Calculations on GaAl3N4 (P-4m2) with WC yield a calculated band gap of 3.16 eV. In experiments on Al0.75Ga0.25N (alloy, wurtzite, P63mc), the band gap is 5.25 eV (film, 300 K, deep-UV photoluminescence).

With TM, we obtain for Mo₃N (P6₃22, hexagonal) a density of states within about 0.2 eV of the Fermi level of 0.680 states/eV per atom.

With rev-vdW-DF2+U+SOC, we obtain for LaAuF₆ (Fm-3m, cubic) a density of states within about 0.2 eV of the Fermi level of 0.904 states/eV per atom.

Calculations on RbAgSnCl₆ (P312, trigonal) (in the CsAgSnCl₆ lattice) with LDA yield a lowest optical phonon at the zone centre (negative if imaginary) of 13.58 cm⁻¹.

Calculations on CsLiAg₂Te₂ (P-3m1, trigonal) with HSE06 yield a calculated smallest direct gap of 1.482 eV.

With r²SCAN, we obtain for LiZrRhPb (F-43m, cubic) (remark: without LO-TO splitting) a highest zone-center phonon frequency of 362 cm-1.

With PBEsol, we obtain for In3AlP4 (I-42m) (-0.8% biaxial strain in the (100) plane) a volume of 23.8 Å³/atom.

Calculations on PtSSe (P3m1, trigonal) (at 2 GPa) with r²SCAN+rVV10 yield a density of states within about 0.4 eV of the Fermi level of 0.215 states/eV per atom.

With HSE06, we obtain for ScAlO₃ (P2₁/m, monoclinic) a lowest optical phonon at the zone centre (negative if imaginary) of 126.4 cm⁻¹.

Calculations on RbK2Nb3O9 (P3m1) with r²SCAN yield a mean electron effective mass of 0.87 m_e.

Calculations on Cd₂ZnTe₃ (P3m1, trigonal) (biaxial ε∥ = +0.5%, (0001) plane) with r²SCAN yield a lowest optical phonon at the zone centre (negative if imaginary) of 27.55 cm⁻¹.

Calculations on BaCdO2 (P3121) (on the lattice of BaZnO2) with r²SCAN+D3(BJ) yield a lowest optical phonon at the zone centre (negative if imaginary) of -31.94 cm⁻¹, a mean electronic relative permittivity of 4.477, a long-wavelength refractive index (mean over directions) of 2.116 and a birefringence (extraordinary less ordinary index) of 0.003.

Calculations on ordered HfS₀.₅Se₁.₅ (P-1, triclinic) (in the Ti₂SSe₃ lattice) with rVV10 yield a density of states within about 0.4 eV of the Fermi level of 0.153 states/eV per atom.

Calculations on Hg2AuCu (P4/mmm) with MACE-MPA-0 (machine-learned potential) yield a volume of 18.8 Å³/atom.

Calculations on HgZnPb₂As₄ (I-4, tetragonal) with r²SCAN yield a formation energy of -0.03 eV/atom.

Calculations on PtGe3S4Se2Te2 (P1) with rVV10 yield a shear modulus (Hill average) of 18.67 GPa, a Young's modulus (Hill average) of 48.37 GPa and a Poisson's ratio (Hill average) of 0.295.

Calculations on RbKNb₂O₆ (R3m, rhombohedral) with HSE12s yield a calculated smallest direct gap of 4.045 eV.

With PBEsol, we obtain for Al₄P₂AsSb (P3m1, trigonal) (remark: doubtful) a mean electron effective mass of 0.36 m_e.

Calculations on ZnNi₂Ga (P4/mmm, tetragonal) with PBEsol yield a bulk modulus of 173 GPa.

Calculations on V4TiO8 (C2/m) with r²SCAN (remark: not the ground state) yield a density of 4.489 g/cm³, a mean distance to the nearest neighbour of 1.931 Å, a lattice constant a of 11.12 Å, a lattice constant b of 3.013 Å, a lattice constant c of 9.763 Å and a β of the conventional cell of 120.8 °.

Calculations on La₄Al₄SeS (C2/m, monoclinic) with r²SCAN+rVV10 yield a volume of 26.1 Å³/atom.

Calculations on In₄P₂AsSb (P3m1, trigonal) (at 2 GPa) with GFN1-xTB (tight binding) yield a lowest optical phonon at the zone centre (negative if imaginary) of -25.19 cm⁻¹.

Calculations on CdZn3Se2Te2 (R3m) (+0.75% uniaxial strain along [11-20]) with r²SCAN+D3(BJ) yield an energy relative to the unstrained cell of 0.280 meV/atom and a uniaxial stress, positive in tension of 0.450 GPa.

Calculations on B₃Al₄P₃As₄ (R3m, rhombohedral) with PET-OMAD-S (machine-learned potential) yield a shear modulus (Hill average) of 50.41 GPa, a Young's modulus (Hill average) of 127.6 GPa, an elastic constant C11 of 149.4 GPa, an elastic constant C12 of 53.02 GPa, an elastic constant C13 of 50.74 GPa and an elastic constant C33 of 217.9 GPa.

With PBEsol, we obtain for Pd4Au (Immm) a volume of 15.0 Å³/atom.

With PBEsol, we obtain for Ni2PdCu3P6 (R-3) a formation energy of -0.21 eV/atom.

Calculations on ordered Mg₃Ga₀.₅Al₀.₅ (P4/mmm, tetragonal) with optB88-vdW (remark: doubtful: the k-mesh, or the interpolation on it, may be too coarse) yield a density of states within about 0.2 eV of the Fermi level of 0.397 states/eV per atom.

Calculations on SrPtSb₂ (Cmmm, orthorhombic) with HISS yield an elastic Debye temperature of 193.8 K.

With SevenNet-l3i5 (machine-learned potential), we obtain for CoNi2CuAl4 (Pmmm) a volume of 12.2 Å³/atom.

Calculations on CaRhO6I (P312) with AM05 yield a volume of 13.0 Å³/atom.

With HSE06, we obtain for Cu₃VS₃Se (R3m, rhombohedral) (remark: without LO-TO splitting) a highest zone-center phonon frequency of 458 cm-1.

Calculations on C₂INO (P-1, triclinic) with LDA (remark: without LO-TO splitting) yield a highest zone-center phonon frequency of 2249 cm-1.